With PBE, we obtain for Al7P4As3 [R3m] an average volume per atom of 22.0 Å^3/atom.

With PET-OMAD-S (machine-learned potential), we obtain for ScInN2 [R-3m] an average volume per atom of 11.8 Å^3/atom.

Measurements on unstrained K2AgF4 (Cmce) find a volume of 17.95 Å³/atom (200 K, diffraction). Calculations on K2AgF4 [I4/mmm] (-0.75% biaxial strain in the (110) plane) with r2SCAN yield an average volume per atom of 17.3 Å^3/atom.

Calculations on MoRuN2 [P3m1] (at 20 GPa) with PBEsol yield an average volume per atom of 9.3 Å^3/atom.

With MACE-MPA-0 (machine-learned potential), we obtain for IrRhCo2 [R-3m] an average volume per atom of 13.0 Å^3/atom.

As measured, ZrNi (Cmcm) at ambient pressure has a volume of 16.65 Å³/atom (diffraction). Calculations on ZrNi [P4/nmm] (at 7.5 GPa) with PET-MAD-S 1.6 (machine-learned potential) yield an average volume per atom of 15.7 Å^3/atom.

With PET-MAD-S 1.6 (machine-learned potential), we obtain for GaAlP2 [P-4m2] an average volume per atom of 20.4 Å^3/atom.

With MACE-MPA-0 (machine-learned potential), we obtain for VZr [Pm-3m] (+1.2% uniaxial strain along [001]) an average volume per atom of 18.6 Å^3/atom.

Experimentally, Sb2S3 (Pnma) has a volume of 24.37 Å³/atom (diffraction). Calculations on Sb2S3 [R-3m] with r2SCAN+D4 yield an average volume per atom of 24.4 Å^3/atom.

Calculations on Si2GeN4 [P2_1/m] with PET-OMat-S (machine-learned potential) yield an average volume per atom of 11.3 Å^3/atom.

With PBE+D3, we obtain for Ga3AsSb2 [I-4m2] an average volume per atom of 27.5 Å^3/atom.

Calculations on Hf2Ag [I4/mmm] (at 1.5 GPa) with PBEsol yield an average volume per atom of 19.6 Å^3/atom.